First-principles data

trigonal B4N3As (space group P3m1, #156), +1.2% isotropic strain within the (0001) plane by BLYP -> mean atomic volume 8.2 Å^3/atom
rhombohedral Sr2FeCuO6 (space group R-3, #148), same cell size and shape as Sr2FeAuO6 by hybrid DFT (HSE06) -> net magnetic moment μ 0.50 μB/atom
tetragonal Ti3C2N (space group I4/mmm, #139) by optB86b-vdW -> theoretical electronic band gap 0.00 eV
tetragonal Al2BP3 (space group I-4m2, #119), +6.75% shear, axes [001] and [110] by WC -> theoretical smallest valence-to-conduction band gap at the same k-point 0.887 eV
hexagonal chromium(II) sulfide (space group P63/mmc, #194) by DFT (r2SCAN) (remark: not the ground state; doubtful) -> lowest optical phonon frequency at Γ (imaginary shown as negative) 132.4 cm^-1
orthorhombic TiNbWRu (space group Pmmm, #47) by MACE-MPA-0 (machine-learned potential) (remark: without LO-TO splitting) -> top zone-centre optical mode 236 cm^-1
rhombohedral Ge4SSe2Te (space group R3m, #160) by PBE0 -> theoretical smallest valence-to-conduction band gap at the same k-point 1.538 eV
orthorhombic KTlSeS (space group Ima2, #46), +2.25% [010] uniaxial strain, lateral dimensions fixed by DFT (r2SCAN) -> E_strained − E_unstrained 1.638 meV/atom, uniaxial stress (tension positive) 0.803 GPa
tetragonal CaMgSn (space group P4/nmm, #129) by PET-OMAD-S (machine-learned potential) -> mean atomic volume 26.7 Å^3/atom; vs observed: CaMgSn (Pnma): volume 26.68 Å³/atom (diffraction)
MgSe (space group R3m), +1.6% uniaxial strain along [1-100] by PET-MAD-S 1.6+D3(BJ) (machine-learned potential) -> lowest optical phonon frequency at Γ (imaginary shown as negative) 50.66 cm^-1, lattice thermal conductivity at 300 K, averaged over x, y and z 16.94 W/(m·K), lattice thermal conductivity perpendicular to the c axis at 300 K 18.05 W/(m·K), lattice thermal conductivity in the c direction at 300 K 14.72 W/(m·K), orientation-averaged phonon thermal conductivity at 300 K for isotopically pure material 18.48 W/(m·K)
hexagonal Ti6AuAs2 (space group P-62m, #189) by PET-OMat-S (machine-learned potential) -> mean atomic volume 16.8 Å^3/atom
cubic BaZrO3 (space group Pm-3m), +1.5% shear strain between [110] and [001] by DFT (PBEsol) -> static εr 75.7; vs observed: unstrained BaZrO3 (perovskite, Pm-3m): static permittivity 43 (298 K)
SrSc2HfO6 (space group P-3m1) by DFT (r2SCAN) (remark: without LO-TO splitting) -> top zone-centre optical mode 810 cm^-1
BaSnS2 (space group P21/m) by PET-OMAD-S (machine-learned potential) -> bulk modulus 35 GPa
hexagonal Ti2AgNiAl2 (space group P-6m2, #187) by PET-OMat-S (machine-learned potential) -> lowest optical phonon frequency at Γ (imaginary shown as negative) 84.20 cm^-1
hexagonal rubidium dibromoiodide (space group P63/mmc, #194) by DFT (PBEsol) -> theoretical smallest valence-to-conduction band gap at the same k-point 1.939 eV
KNbS2 (space group P63/mmc) by DFT (LDA) (remark: doubtful: it includes the strain energy of another functional's geometry) -> ΔHf -1.41 eV/atom
orthorhombic IrPdO4 (space group Cmmm, #65), +0.75% isotropic strain within the (001) plane by LDA+SOC -> net magnetic moment μ 0.00 μB/atom
MgZnO2 (space group Pmn21), +1.6% biaxial strain in the (001) plane by hybrid DFT (HSE06) -> theoretical smallest valence-to-conduction band gap at the same k-point 3.498 eV; vs observed: MgZnO2 (alloy, P63mc): band gap 4.5 eV (film)
monoclinic Cs2Li2Cd2Te3Se (space group C2, #5) by DFT (LDA) -> theoretical electronic band gap 1.30 eV
LuGa2N3 (space group Imm2) by DFT (r2SCAN) -> directional harmonic mean hole mass ⟨1/mh*⟩⁻¹ 1.334 m_0
monoclinic strontium triarsenide (space group C2/m, #12), same cell size and shape as BaAs3 by DFT (r2SCAN) -> average DOS within approximately ±0.2 eV of the Fermi level 0.044 states/eV per atom
rhombohedral PbB2SnO6 (space group R-3, #148) by MACE-MPA-0 (machine-learned potential) -> bulk modulus 109 GPa
hexagonal SnCuP (space group P-62m, #189) by WC -> average DOS within approximately ±0.2 eV of the Fermi level 0.204 states/eV per atom